{"formula": "zinc-blende InP", "sg": "F-43m", "xc": "PBEsol", "V/N [A^3/atom]": 25.4, "experiment": "volume 25.03 Å³/atom (diffraction)"}
{"formula": "Cu", "sg": "Fm-3m", "xc": "SCAN", "V/N [A^3/atom]": 11.3, "experiment": "volume 11.81 Å³/atom (diffraction)"}